Computed values

formula; space group; expt.; theory; remark; result
Mg3O11S2Te; P1; -; r²SCAN; -; energy of formation -2.0 eV per atom
La2S5Sn; Pbam; -; r²SCAN+rVV10; -; theoretical band gap 0.2 eV
CeRbTe2; R-3m; -; GGA-PBE; -; "density 4.87 g/cm³; energy above competing phases -111 meV/atom; cohesive energy 3.86 eV/atom"
BiMnO6Ru; P312; -; r²SCAN; -; net moment 0.0 μB per atom
ordered U2Zr0.5Ti0.5; Pmmm; -; r²SCAN; -; "density 15.51 g/cm³; energy above competing phases 76 meV/atom; cohesive energy 5.34 eV/atom; states at Fermi level 1.65 per eV per atom"
Mn3NiO8Zn; Cm; -; GGA-PBE; -; energy of formation -1.5 eV per atom
PO2Br; P41; -; r²SCAN+rVV10; -; net moment 0.0 μB per atom
α-SnSe; Pnma; formation enthalpy = -83.27 kJ/mol (298 K, Knudsen effusion mass spectrometry); r²SCAN; -; energy of formation -0.5 eV per atom
AlBe8Mo3; R3m; -; r²SCAN; -; bulk modulus 178 GPa
Cl3CrCs; C2/c; -; GGA-PBE; -; net moment 0.0 μB per atom
alpha-Gd2S3; -; -; HSE; -; energy of formation -2.3 eV per atom
blue gold (AuIn2); -; density = 10.3 g/cm³; r²SCAN; -; "density 9.99 g/cm³; cohesive energy 3.05 eV/atom; states at Fermi level 0.328 per eV per atom"
Li3S4Sb; Pmn2_1; -; GGA-PBE; -; net moment 0.0 μB per atom
KLuTe2; P63/mmc; -; r²SCAN+rVV10; -; energy of formation -1.6 eV per atom
Rb3NiO2(O2)2; P-1; -; r²SCAN+U; -; volume 20 Å³ per atom
Mn3O8Sr5; F222; -; r²SCAN+U; the magnetic order is undecided; net moment 0.3 μB per atom